Simulation summary

beta-K2SO4 was studied in r2SCAN0 (remark: without LO-TO splitting), where its highest Γ-point phonon frequency equals 1218 cm⁻¹. In the lab, K2SO4 (Pnma) shows a highest zone-centre phonon of 1146 cm⁻¹ (powder, Raman). Within G0W0 and the Bethe-Salpeter equation, for the lowest exciton, which may be dark or indirect, RbSc(SeO3)2 (P63mc, hexagonal) (on the r2SCAN structure) is found to have a calculated optical bandgap of 6.16 eV. In the lab, RbSc(SeO3)2 (P63mc) shows an optical gap of 4.9 eV (298 K, UV-vis diffuse reflectance). LuCoC2 (Amm2, orthorhombic) was studied in HSE06+D3, where its mean atomic volume equals 11 Å3/atom. Within LAK, IrSi3 (P63mc, hexagonal) is found to have a mean atomic volume of 16 Å3/atom. Experiment gives it a volume of 13.57 Å³/atom (diffraction). 2-MnP4 was studied in LAK, where its mean atomic volume equals 15 Å3/atom. When it is measured, the volume is 14.61 Å³/atom (diffraction). Within LDA, ZrGeTe4 (Cmc21, orthorhombic) is found to have a calculated E_g^dir of 0.19 eV. LiIn (Fd-3m, cubic) was studied in optB86b-vdW, where its mean atomic volume equals 20 Å3/atom. In the lab, it shows a volume of 19.53 Å³/atom (diffraction). Within r2SCAN0, BaTiSi3O9 (P-6c2) is found to have an aggregate shear modulus of 65.9 GPa, an E_iso of 169 GPa, an orientation-averaged Poisson's ratio of 0.280, an elastic stiffness c11 of 208 GPa, an elastic stiffness c12 of 72.3 GPa and an elastic stiffness c13 of 88.5 GPa.